First-principles data

cubic barium titanium oxide (-3.6% uniaxial strain along [110]) was studied in GGA-PBEsol, where its volume per atom equals 12 A^3/atom. In the lab, unstrained BaTiO3 (Pm-3m) shows a volume of 12.87 Å³/atom (diffraction). Within r²SCAN, hexagonal Be (beryllium) (space group P63/mmc) (+1.6% biaxial strain in the (0001) plane) is found to have a volume per atom of 8 A^3/atom. As measured, unstrained Be (P63/mmc) has a volume of 8.11 Å³/atom (diffraction). rhombohedral Pt3NiAl4 (space group R3) (+1.2% biaxial strain in the (0001) plane) was studied in MACE-MPA-0 (machine-learned potential), where its volume per atom equals 14 A^3/atom. Within GGA-PBE, monoclinic CoPt2NiSi4 (space group Pm) is found to have a volume per atom of 14 A^3/atom.